## In3Ga3N2P2As2 in P1
PBEsol results
B_0: 83 GPa

## Mg2Sc2Cu in I4/mmm
r2SCAN+rVV10 results
ΔE_f: -0.14 eV/atom

## Zr2As in I4/mmm, uniaxial strain ε = -1% along [001]
r²SCAN results
remark: without LO-TO splitting
highest optical phonon frequency at Γ: 277 cm^-1

## CsKH2S2 in Pm
r²SCAN results
unit-cell parameter a: 4.553 Å
b-axis lattice constant: 5.332 Å
lattice parameter c: 7.008 Å
theoretical density: 2.377 g/cm³
mean NN distance: 1.920 Å
∠(a, c) of the conventional cell: 102.1 °

## TiNbSiC in P-3m1
PBEsol results
frequency of the lowest Γ-point optical mode (negative values denote imaginary frequencies): 111.7 cm^-1
phonon-limited in-plane resistivity ρ_ab at 300 K: 13.26 μΩ-cm
c-axis resistivity due to electron-phonon scattering at 300 K: 35.73 μΩ-cm
EPC constant λ: 0.348
average distance an electron travels between collisions at 300 K: 8.286 nm

## Ti4Se7S in Cm
rVV10 results
ΔE_f: -1.12 eV/atom

## C40 VSi2
PBEsol results
ΔE_f: -0.59 eV/atom
experiment: formation enthalpy -125.6 kJ/mol (hexagonal)

## CsVOBr3Cl in P1
r²SCAN results
remark: doubtful
CBM effective mass: 3.91 m0

## Ti3Cd2 in R-3m, on the lattice of Ti3Al2
PBEsol results
electronic DOS in a window of about ±0.2 eV centered on the Fermi energy: 1.096 states/eV per atom
spin polarization near E_F: 2.89 %
highest spin magnetic moment among all atomic sites: 0.729 μ_B

## Ga4P2AsSb in P-4m2
LDA results
calculated smallest direct gap: 0.510 eV

## Ga6P2AsSb3 in P3m1, +3.6% uniaxial strain along [0001]
LC-ωPBE results
calculated band gap: 4.29 eV

## TiPdGe in F-43m
HSE06 results
calculated band gap: 0.99 eV

## Hf2GaN in R-3m
rev-vdW-DF2 results
calculated band gap: 0.00 eV

## AgZnInSeS2 in P1
SevenNet-0+D3(BJ) (machine-learned potential) results
B_0: 58 GPa

## SnGe4C in I-4m2, at 1 GPa
r²SCAN results
unit-cell parameter a: 3.829 Å
lattice parameter c: 16.66 Å
theoretical density: 5.727 g/cm³
mean NN distance: 2.313 Å
minimum distance from Sn to its nearest neighbors: 2.548 Å
first-shell Sn bond distance (max.): 2.548 Å

## Mg7S3Te4 in Imm2
PBEsol results
atomic volume: 28.1 Å3/atom

## MgCd2Hg2Se5 in R3m
PBEsol results
polycrystalline shear modulus in the Voigt-Reuss-Hill approximation: 14.62 GPa
modulus of elasticity (Hill average): 40.01 GPa
second-order elastic constant C11: 75.92 GPa
second-order elastic constant C12: 41.57 GPa
second-order elastic constant C13: 35.61 GPa
second-order elastic constant C33: 77.36 GPa

## SnPb3STeSe2 in Pmm2
PBEsol results
remark: without LO-TO splitting
highest optical phonon frequency at Γ: 179 cm^-1

## SiO2 in C2221
r²SCAN results
atomic volume: 14.9 Å3/atom
experiment: volume 15.08 Å³/atom (diffraction)

## Sb2S3 in P21/c, -0.8% isotropic strain within the (010) plane
rVV10 results
frequency of the lowest Γ-point optical mode (negative values denote imaginary frequencies): 25.16 cm^-1

## TiIrRh2 in P4/mmm
r2SCAN+SOC results
calculated band gap: 0.00 eV

## HgGaAlTe3Se in P1
PET-OMAD-S+D3(BJ) (machine-learned potential) results
B_0: 36 GPa

## InAl3P2Sb2 in P-4m2
PET-OMat-S (machine-learned potential) results
ΔE_f: -0.25 eV/atom

## Ba4H4At3I in I4mm
optB86b-vdW results
atomic volume: 29.3 Å3/atom